At the PBE+D3(BJ) level, ZnSiN2 [P-6m2] shows a volume of 11.5 Å³/atom. At the GW (G₀W₀@PBE) level, MgGeO2 [P4mm, tetragonal] shows a calculated smallest direct gap of 3.285 eV. At the DFT-PBEsol level, InGaPSb [P3m1, trigonal] (-2.4% biaxial strain in the (0001) plane) shows a lowest optical phonon at the zone centre (negative if imaginary) of 40.22 cm⁻¹. At the MACE-MPA-0 (machine-learned potential) level, Ru2CoPtAl4 [P4/mmm, tetragonal] shows a formation energy of -0.77 eV/atom. At the r2SCAN+rVV10 level, α-V2O5 shows a calculated band gap of 2.02 eV. In experiments on it, the band gap is 2.4 eV. According to DFT-PBE, In2Ge2O7 [Fd-3m, cubic] (+2.4% uniaxial strain along [111]) has a lattice constant a of 9.891 Å, a density of 6.688 g/cm³, a mean distance to the nearest neighbour of 1.970 Å, a shortest distance from Ge to its first shell of neighbours of 1.893 Å and a longest distance from Ge to its first shell of neighbours of 1.957 Å. According to DFT-PBE, Sc2InGaO6 [Cm, monoclinic] has a volume of 12.5 Å³/atom. According to DFT-PBE, ZrHfO4 [I-4m2] has a volume of 14.4 Å³/atom. At the DFT-PBE level, CrSi2 [P6422, hexagonal] (-2.25% biaxial strain in the (0001) plane, other dimensions held) (remark: without LO-TO splitting) shows a highest zone-center phonon frequency of 494 cm-1. In experiments on unstrained CrSi2 (P6422), the highest zone-centre phonon is 456 cm⁻¹ (single crystal, 295 K, circularly polarised Raman). At the Stillinger-Weber (force field) level, Zn2Cd2SeTe3 [R3m, rhombohedral] (-1.2% biaxial strain in the (0001) plane) shows an energy relative to the unstrained cell of 2.454 meV/atom and a mean in-plane stress, positive in tension of -1.098 GPa. At the DFT (LDA) level, CrMnTe2 [Pnnm] (+0.75% biaxial strain in the (001) plane) shows a longest distance from Te to its first shell of neighbours of 2.684 Å and a strain normal to the (001) plane of -0.579 %. At the r2SCAN+SOC level, LiOsO3 [R-3c, rhombohedral] shows a volume of 9.8 Å³/atom. At the PET-OMat-S+D3(BJ) (machine-learned potential) level, In2SeS [Pm] shows a volume of 27.9 Å³/atom. According to revTPSS, Zn4SnSiO8 [F-43m, cubic] has a hole mass (harmonic mean over directions) of 2.310 m_e. At the MACE-MPA-0 (machine-learned potential) level, Ga3PSb2 [Imm2, orthorhombic] (-3.6% biaxial strain in the (010) plane) shows a lowest optical phonon at the zone centre (negative if imaginary) of 56.90 cm⁻¹. At the DFT-HSE06 level, Se [P3121, trigonal] (at 1 GPa) (remark: doubtful: it includes the strain energy of another functional's geometry) shows an enthalpy relative to the P3221 structure of -0.230 meV/atom.